## La<sub>2</sub>Cd<sub>3</sub>O<sub>2</sub>Br<sub>8</sub> (P-3m1)
HSE06 results
theoretical band gap: 4.2 eV

## CsKVF<sub>7</sub> (Pmmn)
r2SCAN+U results
formation energy: -2.9 eV/atom

## EuAuGe (P-6m2)
r²SCAN results
formation energy: -0.8 eV/atom

## NbVF<sub>6</sub> (P-31c)
PBE results
net magnetic moment: 0.5 μB/atom

## MnO (manganese monoxide) (I-4m2)
r²SCAN results
volume: 13 Å³/atom
observed: MnO (Fm-3m): volume 10.98 Å³/atom (diffraction)

## RbSrSb (P4/nmm), treated as non-magnetic
r²SCAN results
volume: 46 Å³/atom

## CaAl<sub>2</sub>Se<sub>4</sub> (Ama2)
r2SCAN+rVV10 results
formation energy: -1.4 eV/atom

## P<sub>4</sub>O<sub>6</sub> (tetraphosphorus hexaoxide) (P2<sub>1</sub>/m)
r2SCAN+D4 results
formation energy: -1.6 eV/atom
observed: formation enthalpy -1640.1 kJ/mol (298 K)